We ran HSE06 hybrid DFT on SrZn$_{2}$N$_{2}$ in P$\bar{3}$m1, No. 164 and found that its theoretical band gap is 1.65 eV. Measurements on it find a band gap of 1.6 eV (powder). When the (01$\bar{1}$8) surface of Y$_{3}$Rh$_{2}$Sb$_{3}$ in R$\bar{3}$m, No. 166 is calculated with r2SCAN meta-GGA, the work function is 3.89 eV. We ran HSE06 hybrid DFT on CsPbVSe$_{4}$ in P2$_{1}$2$_{1}$2$_{1}$, No. 19 and found that its theoretical band gap is 2.09 eV. When the (001) surface of ordered CuI$_{0.75}$Br$_{0.25}$ in I$\bar{4}$2m, No. 121 is calculated with r2SCAN meta-GGA, the surface energy is 0.15 J/m². We ran r2SCAN meta-GGA on the (2$\bar{1}$$\bar{1}$3) surface of LaMoN$_{3}$ in R$\bar{3}$, No. 148 and found that its ionization potential is 4.49 eV. When the (001) surface of ordered Ta$_{0.5}$Nb$_{0.5}$O$_{2}$ in Pc, No. 7 is calculated with r2SCAN meta-GGA, the surface energy is 1.34 J/m². When Mn$_{2}$VWO$_{6}$ in P1, No. 1 is calculated with r²SCAN+U, the density is 6.63 g/cm³ and the energy above competing phases is 61 meV/atom. When CaBi2SiO6 in P21/c is calculated with r2SCAN meta-GGA, the theoretical least direct gap is 3.13 eV. When the (001) surface of LiBaSr2Sc2GaAs2O5 in I-4m2 is calculated with r2SCAN meta-GGA (remark: may be polar), the surface energy is 1.11 J/m². When RbAgSnBi$_{2}$ in Pnma, No. 62 (no spin) is calculated with r2SCAN meta-GGA, the theoretical band gap is 0.00 eV. We ran r2SCAN meta-GGA on L12 TiZn3 in Pm-3m and found that its volume is 14.6 Å³ per atom. Measurements on it find a volume of 15.20 Å³/atom (diffraction). We ran r2SCAN meta-GGA on LaTiVO$_{6}$ in P$\bar{1}$, No. 2 (no spin) and found that its formation energy is -3.25 eV per atom.